DFT results

Q: What does rVV10 give for monoclinic SrNiSi2 in C2/m?
A: The mean density of states in a window of roughly ±0.4 eV centred on EF is 0.367 states/eV per atom.

Task: estimate the PET-OMAD-S (machine-learned potential) result for HfZrO4 in P-4m2 (+4.5% shear strain between [001] and [110]).
Answer: strain energy Es 2.473 meV per atom and shear component of the stress tensor 1.533 GPa

Task: estimate the PBEsol result for WMoN in P2/m.
Answer: average volume per atom 11.8 Å³/atom

Q: What does r2SCAN give for rhombohedral Zn5SSe2Te2 in R3m (remark: without LO-TO splitting)?
A: The top zone-centre optical mode is 221 1/cm.

Task: estimate the r2SCAN result for orthorhombic GeO2 in Pna21 (+1% strain applied along the [100] axis) (remark: without LO-TO splitting).
Answer: top zone-centre optical mode 949 1/cm
Measurements on unstrained GeO2 (rutile-type, P42/mnm) find a highest zone-centre phonon of 873 cm⁻¹ (300 K, micro-Raman spectroscopy).

Q: What does MACE-MPA-0 (machine-learned potential) give for cubic Ta2CrCu in Fm-3m?
A: The lowest Γ-point phonon frequency excluding acoustic modes (imaginary reported as negative) is 155.6 1/cm.

Task: estimate the MACE-MPA-0 (machine-learned potential) result for ZrTaMo2 in Fm-3m.
Answer: ΔHf -0.04 eV atom⁻¹

Task: estimate the PET-OMAD-S (machine-learned potential) result for tetragonal LaSi2TaO8 in I-4.
Answer: C11 332.1 GPa, C12 178.2 GPa, C13 127.0 GPa, C33 222.4 GPa and C44 -94.93 GPa